Compound	Space group	Case	Theory	Remark	Calculated lowest direct band-gap energy E_dir [eV]	expt.
SiF4	-	sheet	PBE0	-	10.06	-
In₂GaAlO₆	P6̄m2, no. 187	(0001)-plane biaxial strain: -1%	HSE06 hybrid DFT	-	3.624	-
zinc-blende ZnSe	F-43m	-	LAK	-	2.135	band gap 2.8 eV (0 K)
Mg₂TiGeO₆	R3, no. 146	(0001)-plane biaxial strain: -2%	HSE06 hybrid DFT	-	5.267	-
KCaF₃ fluoroperovskite	Pm3̄m, no. 221	-	WC	-	6.357	KCaF3 (Pnma): band gap 10.86 eV
BaSeTe	Cc, no. 9	-	DFT (PBEsol)	-	0.477	-
LaYAl₂O₆	P4/mmm, no. 123	under 20 GPa pressure	DFT (PBEsol)	-	3.505	-
WTe₂	-	ultrathin sheet	HSE06 hybrid DFT	-	1.495	-
B3 AgBr	-	+1.5% biaxial strain parallel to (001), zero out-of-plane strain	HSE06@PBE	-	2.443	unstrained AgBr (phase not stated): smallest direct gap 4.44 eV (4.2 K, exciton peak plus binding energy, optical absorption)
Li₂GeTeO₆	R3, no. 146	-	GW (G0W0@PBE)	-	3.518	band gap 4.65 eV (powder, diffuse reflectance)
PbCaTi₂O₆	P4/mmm, no. 123	-	DFT (PBEsol)	-	2.049	-
monoclinic ZrO₂	P2₁/c, no. 14	-	HSE06@PBE	-	5.589	smallest direct gap 5.3 eV (monoclinic, electron energy loss spectroscopy)
LiInSeTe	I212121	-	AM05	-	1.519	-
Y₂Ti₂O₅S₂	I4/mmm, no. 139	under 12 GPa pressure	r2SCAN meta-GGA	-	1.194	Y2Ti2O5S2 (I4/mmm) at ambient pressure: band gap 1.9 eV
Si2C3	I-4m2	-2.4% uniaxial strain along [001]	GFN1-xTB (tight binding)	-	2.095	-
HfO2	I4/m	-	r2SCAN meta-GGA	-	5.056	HfO2 (monoclinic, P21/c): smallest direct gap 5.61 eV (powder, 300 K, diffuse reflectance)
rock-salt TlCl	-	-	GW (G0W0@PBE)	-	3.650	TlCl (Pm-3m): smallest direct gap 3.42 eV
Ge₇Si	P3m1, no. 156	-1.5% uniaxial strain parallel to [112̄0]	r2SCAN0	-	1.585	-
Li₃SbS₃	R3c, no. 161	-	HSE06@PBE	-	3.369	-
GeSb₂S₄	-	ultrathin sheet	HSE06@PBE	-	0.819	-
α-CsPbBr₃	-	-	GW (G0W0@PBE)	-	2.503	-
BaAl₂SnO₆	R32, no. 155	-	DFT (PBEsol)	-	0.348	-
HfPtSe₄	P2/m, no. 10	+1.5% uniaxial strain parallel to [001]	DFT (PBE)	doubtful: the gap is so narrow that the bands may be crossed or inverted	0.518	-
Zn₂SSe	P4̄m2, no. 115	(100)-plane biaxial strain: +1.5%	DFT (PBEsol)	-	1.367	-
ZrSeTe	-	sheet	HSE06 hybrid DFT	-	1.209	-
cubic AlAs	-	-	HSE06@PBE	-	2.792	smallest direct gap 3.03 eV (zinc blende, 300 K)
BP	-	ultrathin sheet	DFT (PBE)	-	0.917	-
CdHgS₂	P3m1, no. 156	(101̄0)-plane biaxial strain: -1.2%	HSE06@PBE	-	1.151	-
WMoO₆	Amm2, no. 38	[100], [010] shear strain component = +2.4%	DFT (PBE)	-	1.631	-
GeSSe	P3m1, no. 156	-	r2SCAN+rVV10	-	1.009	-
BaAl2ZrO6	R32	-	DFT (PBEsol)	-	3.104	-
monoclinic Ga₂O₃	-	(001)-plane biaxial strain: +3%	PBE+D3(BJ)	-	1.521	unstrained Ga2O3 (β, C2/m): smallest direct gap 4.9 eV (ARPES)